Simulation summary

## tetragonal In2AlSb3(100) surface (space group I-4m2, No. 119), 9.1 Å film
rSCAN results
computed minimum direct band gap: 1.053 eV

## beta-Si3N4 (space group P63/m)
BLYP results
computed minimum direct band gap: 4.590 eV
measured: Si3N4 (c (cubic), Fd-3m): band gap = 4.8 eV

## monoclinic LiAsSe2(110) surface (space group C2/m, No. 12), 5.4 Å film
r2SCAN results
computed minimum direct band gap: 0.958 eV
measured: bulk LiAsSe2 (Cc): band gap = 1.11 eV (powder)

## rhombohedral ordered PbS0.5Se0.5(11-20) surface (space group R3m, No. 160), 8.4 Å film
TPSS results
computed minimum direct band gap: 1.278 eV
measured: bulk PbS0.5Se0.5 (alloy, Fm-3m): band gap = 0.33 eV (300 K)